Calculations on HfV2NiSi4 (Pm) with DFT (r2SCAN) yield an energy of formation of -0.40 eV/atom.

Calculations on tetragonal AuHf8Ru3 (No. 123) with DFT (r2SCAN) (remark: doubtful) yield an elastic constant C12 of 73.85 GPa.

With PET-OMat-S (machine-learned potential), we obtain for orthorhombic Co5NbPtTi (No. 25) a lowest optical phonon at the zone centre (negative if imaginary) of 121.8 cm⁻¹.

With OFR2, we obtain for rhombohedral AlInPSb (No. 160) an energy of formation of -0.23 eV/atom.

Calculations on hexagonal tantalum monophosphide (No. 194) with PET-OMAD-S (machine-learned potential) yield an energy of formation of -0.40 eV/atom.

Calculations on hexagonal AuBiO2 (No. 194) with hybrid DFT (HSE06) (remark: doubtful: differences from other cells or methods may come from unequal k-meshes, smearings or other settings) yield a calculated band gap of 1.48 eV.

Calculations on monoclinic carbon (No. 12) with vdW-DF2 yield a volume of 6.6 Å³/atom. In experiments on C (Fd-3m), the volume is 5.67 Å³/atom (323 K, diffraction).

With revPBE0, we obtain for rhombohedral Al2S5SeZn3 (No. 146) (+3% (0001) biaxial strain, out-of-plane dimension fixed) a calculated smallest direct gap of 3.886 eV and a median energy of the optical transitions of 8.147 eV.

Calculations on rhombohedral Al3As5In4N2 (No. 160) with PET-MAD-S 1.6 (machine-learned potential) yield a volume of 22.1 Å³/atom.

With DFT (LDA), we obtain for orthorhombic KSTl (No. 62) (remark: doubtful: it relaxed to a cell whose proportions differ from the given one's by over 8%) a mean electron mass of 0.55 m_e.

With DFT (PBEsol), we obtain for tetragonal B2SnTe4 (No. 97) a calculated smallest direct gap of 0.973 eV.

With hybrid DFT (HSE06), we obtain for monoclinic Ag2CdGeSe3Te (No. 8) (-0.5% [100] uniaxial strain) a volume of 27.9 Å³/atom.

Calculations on Co5GaC2 (Immm) with DFT (PBEsol) (remark: doubtful) yield a spin polarisation near the Fermi level of -10.94 %.

Calculations on tetragonal Cu2HfMnS4 (No. 121) (+2% (010) biaxial strain, out-of-plane dimension fixed) with LC-ωPBE yield a calculated band gap of 7.63 eV.

With PBEsol+DMFT, we obtain for NbTiCo10 (P312) (at 1.5 GPa) a largest lasting moment of a d shell in the paramagnet of 0.559 μB, a largest instantaneous moment of a d shell of 1.733 μB and a mass enhancement of the quasiparticles of 1.742.

Calculations on C7H10O5 (P1) (at 2 GPa) with rVV10 (remark: without LO-TO splitting) yield a top optical phonon of 3090 cm-1.

Calculations on tetragonal CuGaPdPt (No. 99) with optB86b-vdW yield a density of states within about 0.2 eV of the Fermi level of 0.278 states/eV per atom and a mean Fermi velocity of 8.426 10⁵ m/s.

With DFT (r2SCAN), we obtain for orthorhombic GaIn2S (No. 63) ((010) biaxial strain, ε = -1%) a volume of 22.1 Å³/atom.

With DFT (PBEsol), we obtain for tetragonal MgMnSi (No. 129) (-1.2% [001] uniaxial strain) a net moment of 0.55 μB/atom.

Calculations on monoclinic PtSe3Sn (No. 12) (in the PdSnSe3 lattice) with v2-sregTM yield a calculated band gap of 0.97 eV.

With DFT (r2SCAN), we obtain for orthorhombic Co3NbTi2 (No. 38) a density of states within about 0.2 eV of the Fermi level of 0.942 states/eV per atom, a spin polarisation near the Fermi level of -27.42 % and a largest spin moment on one atom of 1.616 μB.

Calculations on orthorhombic CdHg4SeTe4 (No. 44) ((001) biaxial strain, ε = -2%) with hybrid DFT (HSE06) yield an energy relative to the unstrained cell of 3.789 meV/atom and a mean in-plane stress, positive in tension of -0.906 GPa.

With DFT (PBEsol), we obtain for Fe2Pd2Ni5 (C2/m) (-1.5% biaxial strain in the (010) plane) a volume of 11.5 Å³/atom.

With DFT (r2SCAN), we obtain for monoclinic Lu2NiO6Zn (No. 12) a calculated smallest direct gap of 1.535 eV.

With DFT (r2SCAN), we obtain for monoclinic Cr2Ta5 (No. 12) an elastic Debye temperature of 275.4 K.

With PET-MAD-S 1.6 (machine-learned potential), we obtain for monoclinic calcium metavanadate (No. 12) a volume of 12.3 Å³/atom.

Calculations on rhombohedral LiPdPt2Sc4 (No. 166) with PET-OMat-S (machine-learned potential) yield an energy of formation of -0.92 eV/atom.

With PBEsol+DMFT, we obtain for Cu4O3 (I41/amd) a largest lasting moment of a d shell in the paramagnet of 0.841 μB and a largest instantaneous moment of a d shell of 0.945 μB.

With PET-OMat-S (machine-learned potential), we obtain for orthorhombic Co3Fe8Ni3Pt2 (No. 38) ((100) biaxial strain, ε = +1.6%) a volume of 12.3 Å³/atom.

Calculations on orthorhombic elemental chlorine (No. 64) (at p = 6 GPa) with r²SCAN+D3(BJ) (remark: without LO-TO splitting) yield a top optical phonon of 493 cm-1. In experiments on Cl (Cmce) at ambient pressure, the highest zone-centre phonon is 540 cm⁻¹ (15 K, Raman spectroscopy).

With MACE-MPA-0 (machine-learned potential), we obtain for monoclinic Sc8Se9Te3 (No. 5) ((010) biaxial strain, ε = +4.5%) a volume of 27.8 Å³/atom.

With BEEF-vdW, we obtain for Mg2CrTaN4 (P2/m) a net moment of 0.00 μB/atom.